Computed values

- alpha-GeTe, ε_biax = -1.5% in the (0001) plane: PBEsol lowest optical phonon at the zone centre (negative if imaginary) 91.60 cm⁻¹
- AgKO7V3 (#69): PBE+U formation energy -2.15 eV/atom
- AsGaInP (#25): PBE lattice constant a 4.111 Å, lattice constant b 4.138 Å, lattice constant c 5.880 Å, density 4.821 g/cm³, mean distance to the nearest neighbour 2.486 Å, shortest distance from P to its first shell of neighbours 2.437 Å
- O3SrZr (#74), ε_biax = -2.4% in the (001) plane: rigid-ion Morse (force field) volume 13.7 Å³/atom; vs expt.: unstrained O3SrZr (Pnma): volume = 13.79 Å³/atom (diffraction)